DFT results

MACE-MPA-0 (machine-learned potential) predicts that a two-dimensional structure of monoclinic SnMoS<sub>4</sub> (space group Cm, #8) (1-layer-thick film) (remark: doubtful: it includes the strain energy of another functional's geometry) has a formation energy of -0.31 eV atom⁻¹.
MACE-MPA-0+D3(BJ) (machine-learned potential) gives tetragonal SrZrO3 (space group I4/mcm) a formation energy of -3.48 eV atom⁻¹. When SrZrO3 (Pnma) is measured, the formation enthalpy is -1767.3 kJ/mol (298 K).
GGA-PBEsol gives shandite-type Ni<sub>3</sub>Sn<sub>2</sub>S<sub>2</sub> (space group R-3m, #166) a formation energy of -0.46 eV atom⁻¹.
PET-MAD-S 1.6 (machine-learned potential) gives hexagonal Hf<sub>3</sub>Sb (space group P6<sub>3</sub>/mmc, #194) a formation energy of -0.29 eV atom⁻¹.
PBE+D3(BJ) gives gamma-silicon nitride (space group Fd-3m, #227) (remark: doubtful: it includes the strain energy of another functional's geometry) a formation energy of -1.18 eV atom⁻¹. Experiment gives Si3N4 (Fd-3m) a formation enthalpy of -776 kJ/mol (powder, oxide melt drop solution calorimetry).
MACE-MPA-0+D3(BJ) (machine-learned potential) gives monoclinic LaYO<sub>3</sub> (lanthanum yttrium oxide) (space group C2/m, #12) a formation energy of -3.69 eV atom⁻¹.
GGA-PBEsol gives orthorhombic TaNbN<sub>2</sub> (space group Cmc2<sub>1</sub>, #36) a formation energy of -1.33 eV atom⁻¹.
PET-OMAD-S (machine-learned potential) predicts that CuPt-ordered Ga2AsSb (space group R3m) has a formation energy of -0.19 eV atom⁻¹.
GGA-PBEsol predicts that trigonal NbWC (space group P3m1, #156) has a formation energy of -0.35 eV atom⁻¹.
SCAN gives Ca2PbTiO6 (space group I4/m) (remark: doubtful: it includes the strain energy of another functional's geometry) a formation energy of -2.65 eV atom⁻¹.
GGA-PBEsol predicts that rhombohedral ScBiO<sub>3</sub> (space group R3c, #161) (remark: doubtful: it includes the strain energy of another functional's geometry) has a formation energy of -2.41 eV atom⁻¹.
GGA-PBE predicts that monoclinic Sn<sub>2</sub>Si<sub>2</sub>Ge<sub>3</sub>C (space group Cm, #8) has a formation energy of 0.40 eV atom⁻¹.
GGA-PBE predicts that hexagonal SiO<sub>2</sub> (silica) (space group P6<sub>2</sub>22, #180) has a formation energy of -2.68 eV atom⁻¹. As measured, SiO2 (alpha quartz, P3121) has a formation enthalpy of -910.7 kJ/mol (single crystal, 298.15 K).
r²SCAN predicts that monoclinic Sn<sub>3</sub>Si<sub>7</sub>C<sub>2</sub> (space group Cm, #8) has a formation energy of 0.39 eV atom⁻¹.
r²SCAN predicts that a two-dimensional structure of CdTiBr<sub>3</sub>Cl<sub>3</sub> (remark: doubtful: it includes the strain energy of another functional's geometry) has a formation energy of -1.48 eV atom⁻¹.
GGA-PBEsol predicts that rhombohedral HfZrCN (space group R3m, #160) (remark: doubtful: it includes the strain energy of another functional's geometry) has a formation energy of -1.64 eV atom⁻¹.
GGA-PBE predicts that monoclinic MoWO<sub>4</sub> (space group Pc, #7) (remark: doubtful: it includes the strain energy of another functional's geometry) has a formation energy of -1.95 eV atom⁻¹.
r²SCAN gives orthorhombic In<sub>6</sub>P<sub>2</sub>Sb<sub>3</sub>As (space group Pmm2, #25) a formation energy of -0.27 eV atom⁻¹.
LAK predicts that monoclinic MgZn<sub>3</sub>O<sub>4</sub> (space group Cm, #8) (remark: doubtful: it includes the strain energy of another functional's geometry) has a formation energy of -2.09 eV atom⁻¹.
MACE-MPA-0+D3(BJ) (machine-learned potential) gives a two-dimensional structure of monoclinic Sn<sub>3</sub>SiS<sub>8</sub> (space group C2/m, #12) (1-layer-thick film) a formation energy of -0.48 eV atom⁻¹.
DFT-LDA gives monoclinic hafnia (remark: doubtful: it includes the strain energy of another functional's geometry) a formation energy of -4.00 eV atom⁻¹. In the lab, HfO2 (P21/c) shows a formation enthalpy of -1144.7 kJ/mol, or -3.9547 eV/atom (monoclinic, 298 K).
r²SCAN gives thortveitite-type magnesium pyroarsenate (remark: doubtful: it includes the strain energy of another functional's geometry) a formation energy of -2.07 eV atom⁻¹.
PBEsol+D3 gives sellaite (magnesium fluoride) a formation energy of -3.63 eV atom⁻¹. When it is measured, the formation enthalpy is -263.8 kcal/mol, or -3.813 eV/atom (298 K).
LAK gives orthorhombic HfTa<sub>2</sub>Nb<sub>2</sub>C<sub>5</sub> (space group Imm2, #44) (remark: doubtful: it includes the strain energy of another functional's geometry) a formation energy of -0.75 eV atom⁻¹.